DFT results

According to LDA, zinc-blende SnTe (remark: doubtful: it includes the strain energy of another functional's geometry) has a ΔEf of 0.12 eV/atom. Measurements on SnTe (Fm-3m) find a formation enthalpy of -60.67 kJ/mol (298 K, mass spectrometry of the vapour).